First-principles data

Compound, Symmetry, Case, Functional, Remark, Result, experimental value
orthorhombic PbSnSbF, Amm2, -, LDA, -, density of states within about 0.2 eV of the Fermi energy 0.420 states/eV per atom; average Fermi velocity 6.082 10⁵ m/s, -
cubic STO, Pm3̄m, "+2% biaxial strain in (110), no Poisson relaxation", PBE, -, ⟨dNN⟩ 2.154 Å; shortest Sr–neighbor distance in the first coordination shell 2.787 Å; maximum first-shell Sr–neighbour separation r_max 2.843 Å, -
trigonal cadmium sulphide, P3m1, (0001) plane strained biaxially by -3%, PET-OMat-S (machine-learned potential), -, average volume per atom 25.2 Å³ per atom, unstrained CdS (F-43m): volume 24.81 Å³/atom (diffraction)
orthorhombic MnFeCo₂Ni₄, Pmm2, (001) plane strained biaxially by +2.25%, PBEsol, -, "density of states within about 0.2 eV of the Fermi energy 1.023 states/eV per atom; DOS spin polarization near EF -12.68 %; max. atomic spin moment ms 2.856 Bohr magnetons; average in-plane normal stress (+ tensile, − compressive) 4.715 GPa", -
tetragonal CuSnO₂, P4mm, -, LDA, doubtful: it relaxed to a cell whose proportions differ from the given one's by over 8%, incompressibility 58 GPa, -
hexagonal Bi₂ScAlO₆, P6̄m2, -, PBEsol, -, average volume per atom 13.6 Å³ per atom, -
ilmenite-type ZnSnO3, R-3, -, rigid-ion Morse (force field), -, incompressibility 149 GPa, -
AuIn, Pm-3m, -, PBE, -, ρ 12.02 g/cm3; ⟨dNN⟩ 3.036 Å; a-axis lattice constant 3.506 Å; minimum nearest-neighbour distance for Au 3.036 Å, -